Q: What does DFT (PBE) give for B1 CaSe (uniaxial [110] strain of -0.75%)?
A: The calculated direct gap E_g,dir is 2.962 eV.
Measurements on unstrained CaSe (Fm-3m) find a smallest direct gap of 4.9 eV (at an unstated temperature).

Task: estimate the BLYP result for tetragonal VNbO4 (space group I-4m2).
Answer: net spin moment 0.3 μB per atom

Q: What does GFN1-xTB (tight binding) give for tetragonal ordered InP0.8As0.2 (space group I-4)?
A: The B_0 is 65 GPa.

Q: What does DFT (PBEsol) give for wurtzite AlN (space group P63mc) (uniaxial [11-20] strain of +0.8%) (remark: without LO-TO splitting)?
A: The highest-frequency Γ mode without LO–TO splitting is 713 1/cm.
In experiments on AlN (F-43m), the highest zone-centre phonon is 646 cm⁻¹ (film, infrared spectroscopic ellipsometry).